{"formula": "Cd5ZnS2Se4", "sg": "P3m1", "xc": "r²SCAN+D3(BJ)", "calculated band gap [eV]": 1.2}
{"formula": "HfCoPdSi₂", "sg": "Cmme", "xc": "PET-OMat-S (machine-learned potential)", "lowest optical phonon at the zone centre (negative if imaginary) [cm⁻¹]": 81.02}
{"formula": "monoclinic ZrO₂", "case": "-3% (001) biaxial strain", "xc": "rigid-ion Morse (force field)", "volume [Å³/atom]": 12, "experimental value": "unstrained ZrO2 (P21/c): volume = 11.74 Å³/atom (diffraction)"}
{"formula": "ZrSiO₄", "sg": "Cmmm", "xc": "PBE", "calculated smallest direct gap [eV]": 1.423}
{"formula": "YOBr", "case": "2D form", "xc": "HSE06", "calculated smallest direct gap [eV]": 6.092}
{"formula": "Sn2Si3", "sg": "Cm", "case": "+2% biaxial strain in the (001) plane", "xc": "r2SCAN", "remark": "doubtful: the gap is so narrow that the bands may be crossed or inverted", "calculated smallest direct gap [eV]": 0.220}
{"formula": "LaScNiO4", "sg": "I4mm", "xc": "LAK", "net moment [μB/atom]": 0.3}
{"formula": "Ni₆CSi₂", "sg": "P6̄2m", "xc": "LDA", "remark": "doubtful: it includes the strain energy of another functional's geometry", "energy of formation [eV/atom]": -0.4}
{"formula": "ordered HgS₀.₅Te₀.₅", "sg": "P3m1", "case": "+1% (0001) biaxial strain", "xc": "PET-OMat-S (machine-learned potential)", "volume [Å³/atom]": 32}
{"formula": "AgCuSn", "sg": "I4mm", "case": "external pressure of 16 GPa", "xc": "r2SCAN", "change in volume [%]": -11.96}
{"formula": "Ca2Ag2CTe", "sg": "P-6m2", "xc": "PBE", "remark": "doubtful", "density of states within about 0.2 eV of the Fermi level [states/eV per atom]": 0.040}
{"formula": "ThB₁₂", "sg": "Fm3̄m", "xc": "LDA", "density of states within about 0.4 eV of the Fermi level [states/eV per atom]": 0.129}
{"formula": "wurtzite InN", "case": "+1.5% axial strain in the [0001] direction", "xc": "vdW-DF-cx", "volume [Å³/atom]": 16, "experimental value": "unstrained InN (P63mc): volume = 15.39 Å³/atom (diffraction)"}
{"formula": "2H-CuScO₂", "sg": "P6₃/mmc", "case": "keeping the CuInO₂ lattice", "xc": "LDA", "mean distance to the nearest neighbour [Å]": 1.910, "mean distance from the Sc site to its 6 nearest neighbours [Å]": 2.139}
{"formula": "FeMg3S8", "sg": "R-3", "xc": "PBEsol", "energy of formation [eV/atom]": -0.8}
{"formula": "In3GaSe3S", "sg": "P3m1", "case": "-0.8% biaxial strain in the (0001) plane", "xc": "PBE+D3(BJ)", "energy relative to the unstrained cell [meV/atom]": 1.078, "mean in-plane stress, positive in tension [GPa]": -0.737}
{"formula": "PbTi₂SiO₈", "sg": "P3m1", "case": "external pressure of 1 GPa", "xc": "PET-OMAD-S (machine-learned potential)", "volume [Å³/atom]": 24}
{"formula": "ordered W₀.₅Mo₀.₅Zn₆", "sg": "R3̄m", "case": "-1.5% (0001) biaxial strain", "xc": "PBE", "largest spin moment on one atom [μB]": 0.137, "energy relative to the unstrained cell [meV/atom]": 6.084, "mean in-plane stress, positive in tension [GPa]": -3.635}
{"formula": "Ga₂GeSiO₇", "sg": "Cm", "xc": "MACE-MPA-0 (machine-learned potential)", "lowest optical phonon at the zone centre (negative if imaginary) [cm⁻¹]": -34.33}
{"formula": "GaAlP2", "sg": "Pmn21", "case": "-3% biaxial strain in the (001) plane", "xc": "GFN1-xTB (tight binding)", "energy relative to the unstrained cell [meV/atom]": 13.77, "mean in-plane stress, positive in tension [GPa]": -3.500}
{"formula": "Ga₂AlP₃", "sg": "I4̄m2", "xc": "PBE", "volume [Å³/atom]": 21}
{"formula": "ordered WSe₁.₅S₀.₅", "case": "2D form", "xc": "PBE", "remark": "doubtful", "electron affinity [eV]": 3.4}
{"formula": "HfSiC₂", "sg": "P6₃mc", "case": "+1.6% (0001) biaxial strain", "xc": "HSE06", "calculated smallest direct gap [eV]": 2.140}
{"formula": "Al₃PAs₂", "sg": "P3m1", "xc": "GW (G₀W₀@PBE)", "calculated smallest direct gap [eV]": 2.643}
{"formula": "ordered Ge₀.₅Si₀.₅O₂", "sg": "C2", "case": "under biaxial strain of +3% in the (010) plane, other dimensions fixed", "xc": "HSE06", "calculated band gap [eV]": 5.4}
{"formula": "EuBi₃", "sg": "P4/mmm", "case": "under biaxial strain of +1.5% in the (001) plane, other dimensions fixed", "xc": "PBEsol", "density of states within about 0.4 eV of the Fermi level [states/eV per atom]": 1.168, "largest spin moment on one atom [μB]": 6.812}
{"formula": "AlBa₂NbO₆", "sg": "P4/mmm", "xc": "r2SCAN", "bulk modulus [GPa]": 170}
{"formula": "In₃PAsSb", "sg": "Cm", "xc": "LDA", "remark": "doubtful: it includes the strain energy of another functional's geometry", "energy of formation [eV/atom]": -0.2}
{"formula": "MoReS₂Se₂", "sg": "P6̄m2", "xc": "PBE+D3(BJ)", "volume [Å³/atom]": 18}
{"formula": "ordered Ga₀.₇₅Al₀.₂₅As₀.₇₅Sb₀.₂₅", "sg": "Cm", "case": "ε = +1.6% along [001], all other strain components zero", "xc": "GFN1-xTB (tight binding)", "energy relative to the unstrained cell [meV/atom]": 1.892, "uniaxial stress, positive in tension [GPa]": 1.536}
{"formula": "SnSi5C6", "sg": "P3m1", "xc": "PBE", "lattice constant a [Å]": 3.179, "lattice constant c [Å]": 15.66, "density [g/cm³]": 4.012, "mean distance to the nearest neighbour [Å]": 1.904}
{"formula": "LaYTa2O8", "sg": "P2", "xc": "LDA", "energy of formation [eV/atom]": -3.6}